First-principles data

Task: estimate the HSE06 result for TlPd2Se3 [P-3m1] (temperature: 300).
Answer: κL,c (300 K, BTE, HSE06) 0.21 W m-1 K-1

Q: What does HSE06 give for kesterite Na2ZnSnS4 (temperature: 300)?
A: The κL,c (300 K, BTE, HSE06) is 2.01 W m-1 K-1.

Task: estimate the HSE06 result for Cu2GeSeS2 [Cc] (temperature: 300).
Answer: κL,c (300 K, BTE, HSE06) 2.50 W m-1 K-1

In experiments on CaMgSiO4 (Pnma), the thermal conductivity is 3.19 W/(m K) (monticellite, 298 K).
Q: What does HSE06 give for monticellite (CaMgSiO4) [Pnma] (temperature: 300)?
A: The κL,c (300 K, BTE, HSE06) is 6.71 W m-1 K-1.

Q: What does HSE06 give for Cd2ZnSe2S [Cm] (temperature: 300)?
A: The κL,c (300 K, BTE, HSE06) is 7.24 W m-1 K-1.

Q: What does HSE06 give for InNbO4 [P2/c] (temperature: 300)?
A: The κL,c (300 K, BTE, HSE06) is 11.63 W m-1 K-1.

Q: What does HSE06 give for Mg4Te3Se [Pmm2] (temperature: 300)?
A: The κL,c (300 K, BTE, HSE06) is 10.46 W m-1 K-1.

Q: What does HSE06 give for Ag2CdSnSeS3 [Pc] (temperature: 300)?
A: The κL,c (300 K, BTE, HSE06) is 1.03 W m-1 K-1.

Measurements on CuInTe2 (I-42d) find a thermal conductivity of 4.9 W/(m K) (chalcopyrite, 300 K).
Task: estimate the HSE06 result for CuInTe2 (copper indium telluride) [I-42d] (temperature: 300).
Answer: κL,c (300 K, BTE, HSE06) 6.99 W m-1 K-1

Experiment gives CdTe (F-43m) a thermal conductivity of 7.5 W/(m K) (300 K).
Q: What does HSE06 give for zinc-blende cadmium telluride (temperature: 300)?
A: The κL,c (300 K, BTE, HSE06) is 6.85 W m-1 K-1.

Q: What does HSE06 give for BeSnAsP [Cc] (temperature: 300)?
A: The κL,c (300 K, BTE, HSE06) is 32.10 W m-1 K-1.

Q: What does HSE06+D3 give for InGeSe [R-3m] (temperature: 300)?
A: The κL,c (300 K, BTE, HSE06) is 2.73 W m-1 K-1.

Q: What does HSE06 give for Ba3MgTa2O9 [P-3m1] (temperature: 300)?
A: The κL,c (300 K, BTE, HSE06) is 5.04 W m-1 K-1.

Q: What does HSE06 give for Na2PtO2 [Immm] (temperature: 300)?
A: The κL,c (300 K, BTE, HSE06) is 6.78 W m-1 K-1.

Task: estimate the HSE06 result for Pb3GeO8 [Immm] (temperature: 300).
Answer: κL,c (300 K, BTE, HSE06) 7.55 W m-1 K-1

Experimentally, B (phase not stated) has a thermal conductivity of 27 W/(m K) (300 K).
Q: What does HSE06 give for α-boron (temperature: 300)?
A: The κL,c (300 K, BTE, HSE06) is 195.85 W m-1 K-1.

Task: estimate the HSE06 result for CaScO(BO3) [Pnma] (temperature: 300).
Answer: κL,c (300 K, BTE, HSE06) 2.92 W m-1 K-1

Task: estimate the HSE06 result for Y2O2(O2) [C2/m] (temperature: 300).
Answer: κL,c (300 K, BTE, HSE06) 15.25 W m-1 K-1

As measured, HfO2 (phase not stated) has a thermal conductivity of 1.67 W/(m K) (311 K).
Task: estimate the HSE06 result for HfO2 [P42/nmc] (temperature: 300).
Answer: κL,c (300 K, BTE, HSE06) 3.76 W m-1 K-1

Task: estimate the HSE06 result for monoclinic strontium orthosilicate (temperature: 300).
Answer: κL,c (300 K, BTE, HSE06) 1.46 W m-1 K-1

Task: estimate the HSE06+D3 result for Cd2OTe [I-42d] (temperature: 300).
Answer: κL,c (300 K, BTE, HSE06) 2.03 W m-1 K-1

Q: What does HSE06 give for CuIn2AsS2 [I-4m2] (temperature: 300)?
A: The κL,c (300 K, BTE, HSE06) is 5.72 W m-1 K-1.

Q: What does HSE06 give for MgHgSeS [P3m1] (temperature: 300)?
A: The κL,c (300 K, BTE, HSE06) is 2.15 W m-1 K-1.

Q: What does HSE06 give for magnesium metagermanate ilmenite (temperature: 300, grain: 20)?
A: The κL,c (300 K, BTE, HSE06) is 13.92 W m-1 K-1.